Simulation summary

## cubic intermetallic HfZrMoIr in F-43m, #216, neutral point defect Hf_{Ir}, 32-atom cell
HISS results
density of states within about 0.4 eV of the Fermi level: 0.436 states/eV per atom

## trigonal thallium manganese vanadium chloride TlMnVCl₆ in P312, #149
HSE06 results
largest spin moment on one atom: 4.567 μB

## MgIn2GeO6 in R3, N substituting for O (site 2 of 2), 1 in 24
PBEsol results
computed gap between filled and empty levels: 0.548 eV

## monoclinic SrNb₂O₆ (strontium metaniobate) in C2/m, #12, point defect Cl_{O} (site 1 of 3), 1 in 18
GW (G0W0@r2SCAN) results
computed widest gap near the Fermi level: 3.574 eV
computed gap between filled and empty levels: 2.016 eV
measured: undoped SrNb2O6 (P21/c): band gap = 4.18 eV (powder, UV-vis diffuse reflectance absorption edge)

## Ba2LaRh in P4/nmm, (100) surface, 12.3 Å film
PET-OMat-S (machine-learned potential) results
surface energy: 0.42 J/m2

## rhombohedral yttrium scandium indium nitride Y₂Sc₅InN₈ in R3m, #160, point defect C_{N} (site 3 of 8), 1 in 24
r2SCAN results
lattice constant a: 3.274 Å
lattice constant c: 64.06 Å
mean distance from the doped site to its 6 nearest neighbours: 2.430 Å
change in volume per atom: 0.507 %

## orthorhombic intermetallic YPd₂Ga(110) surface in Pnma, #62, 7.6 Å film
HSE06 results
computed band gap: 0.00 eV

## triclinic Mg₂Ag₂Ga₂Se₅I in P1, #1, close pair
PBEsol results
computed widest gap near the Fermi level: 0.387 eV
computed gap between filled and empty levels: 0.387 eV

## PdNiF6 in R-3, (11-20) surface, 4.9 Å film
r2SCAN+rVV10 results
surface energy: 0.90 J/m2

## Cs2TiClBr5 in I4mm, (100) surface, 14.9 Å film
HISS+SOC results
computed smallest direct gap: 3.237 eV

## RaSrHfSnO6 in F-43m, Y substituting for Ra, 1 in 4
HSE06 results
remark: doubtful: it includes the strain energy of another functional's geometry
substitution energy: 2.54 eV

## orthorhombic Ga₃P₂As in Pmn2₁, #31, neutral point defect Pᵢ, 24-atom cell
HSE06 results
computed widest gap near the Fermi level: 0.746 eV
computed gap between filled and empty levels: 0.000 eV

## orthorhombic In₅N₂As₃ in Imm2, #44
WC results
density of states within about 0.4 eV of the Fermi level: 0.064 states/eV per atom

## rhombohedral zirconium titanium oxide Zr₆Ti₁₂O(0001) surface in R-3m, #166, 9.6 Å film
PBEsol results
density of states within about 0.2 eV of the Fermi level: 1.682 states/eV per atom

## Zr2NbPd in P4/mmm
r2SCAN results
energy of formation: -0.35 eV/atom

## tetragonal La₂PdZnAs₂O₂ in P-4m2, #115, point defect S_{As}, 1 in 8
MACE-MPA-0 (machine-learned potential) results
substitution energy: -1.01 eV